2H-tungsten(IV) selenide by LDA -> hole effective mass (harmonic mean over directions) 0.897 m₀; vs experiment: WSe2 (monolayer, P63/mmc): hole mass = 0.45 m_e (monolayer, temperature dependence of Shubnikov-de Haas oscillation amplitude)